{"formula": "AuAs", "sg": "I4/mmm, No. 139", "xc": "HSEsol", "theoretical band gap Eg [eV]": 0.00}
{"formula": "Zn6S3SeTe2", "sg": "P3m1", "xc": "DFT-PBEsol", "bulk modulus [GPa]": 63}
{"formula": "In5RuLa", "sg": "P4/mmm, No. 123", "xc": "MS1", "average DOS within approximately ±0.2 eV of the Fermi level [states/eV per atom]": 0.403}
{"formula": "Na8SeS3", "sg": "Pm-3m, No. 221", "xc": "DFT-PBEsol", "static dielectric constant": 6.9}
{"formula": "HgMg3O4", "sg": "P4/mmm, No. 123", "xc": "DFT (LDA)", "remark": "doubtful: it includes the strain energy of another functional's geometry", "E_form [eV/atom]": -2.24}
{"formula": "PbCdSn2Se4", "sg": "Pmmm", "xc": "mBEEF", "mean atomic volume [Å^3/atom]": 26.8}
{"formula": "2H-CuAlO2", "sg": "P63/mmc", "case": "-3.6% biaxial strain in the (11-20) plane, other dimensions held", "xc": "r²SCAN+D3(BJ)-ATM", "static dielectric constant": 8.9, "measured": "unstrained CuAlO2 (R-3m): static permittivity 5.5 (single crystal, along c, polarized infrared reflectance)"}
{"formula": "TiGeSi", "sg": "F222, No. 22", "xc": "DFT-r2SCAN", "theoretical band gap Eg [eV]": 0.00}
{"formula": "Ag2BeGeSe4", "sg": "I-42m, No. 121", "xc": "DFT-PBEsol", "theoretical band gap Eg [eV]": 0.00}
{"formula": "w-BN", "sg": "P6_3mc, No. 186", "xc": "DFT-HSE06", "lowest ω_opt(Γ) (< 0 if imaginary) [1/cm]": 487.9}
{"formula": "BaPt2Cd2", "sg": "I4/mmm", "case": "at 3 GPa", "xc": "DFT-PBEsol", "remark": "without LO-TO splitting", "highest Γ-point phonon frequency [1/cm]": 163}
{"formula": "Na2CsAs", "sg": "Fm-3m, No. 225", "xc": "SOGGA", "remark": "doubtful", "average electronic part of the relative permittivity": 10.17, "orientationally averaged refractive index in the long-wavelength limit": 3.189}
{"formula": "MgCd2S3", "sg": "P3m1", "case": "-3% biaxial strain in the (0001) plane, other dimensions held", "xc": "DFT-r2SCAN", "theoretical band gap Eg [eV]": 2.02}
{"formula": "Ga2In5Sb3As4", "sg": "R3m, No. 160", "xc": "DFT-r2SCAN", "mean atomic volume [Å^3/atom]": 29.6}
{"formula": "Pd5FeV2", "sg": "I4/mmm, No. 139", "case": "in the Co2FePd5 lattice", "xc": "HSEsol", "theoretical band gap Eg [eV]": 0.00}
{"formula": "hcp Fe", "sg": "P63/mmc", "case": "-0.75% biaxial strain in the (11-20) plane", "xc": "r²SCAN-L", "average DOS within approximately ±0.2 eV of the Fermi level [states/eV per atom]": 1.233, "Fermi velocity averaged over the Fermi surface [10⁵ m/s]": 3.643, "strain energy Es [meV atom⁻¹]": 2.729, "mean in-plane stress σ∥ (positive = tensile) [GPa]": -4.902}
{"formula": "Ti2CdCl4", "sg": "C2/m", "case": "at 2 GPa", "xc": "r²SCAN+rVV10", "remark": "without LO-TO splitting", "highest Γ-point phonon frequency [1/cm]": 397}
{"formula": "LiTlC", "sg": "F-43m", "xc": "WC", "remark": "without LO-TO splitting", "highest Γ-point phonon frequency [1/cm]": 338}
{"formula": "Pb3STeSe", "sg": "C2/m, No. 12", "xc": "vdW-DF-cx", "remark": "doubtful: it includes the strain energy of another functional's geometry", "E_form [eV/atom]": -0.50}
{"formula": "ZnY3C", "sg": "Pm-3m", "xc": "r²SCAN-L", "remark": "doubtful: the average over energy may be far from the value at the Fermi level itself, and can even change the other way", "average DOS within approximately ±0.2 eV of the Fermi level [states/eV per atom]": 1.325}
{"formula": "Bi2Li5Rb", "sg": "P3m1, No. 156", "xc": "optB88-vdW", "Hill shear modulus [GPa]": 9.13, "E_VRH [GPa]": 23.35, "second-order elastic constant C11 [GPa]": 45.89, "second-order elastic constant C12 [GPa]": 12.22, "second-order elastic constant C13 [GPa]": 3.83, "second-order elastic constant C33 [GPa]": 31.30}
{"formula": "Al2PtBa2", "sg": "R-3m, No. 166", "xc": "HSE12", "mean atomic volume [Å^3/atom]": 33.7}
{"formula": "Ga2CaO4", "sg": "Cmcm, No. 63", "case": "in the CaIn2O4 lattice", "xc": "DFT-r2SCAN", "mean nearest-neighbour distance [Å]": 2.117, "average of the 6 shortest interatomic distances from the Ga site [Å]": 2.150}
{"formula": "Al4IrYSi2", "sg": "P4/mmm, No. 123", "xc": "DFT-r2SCAN", "mean atomic volume [Å^3/atom]": 17.7}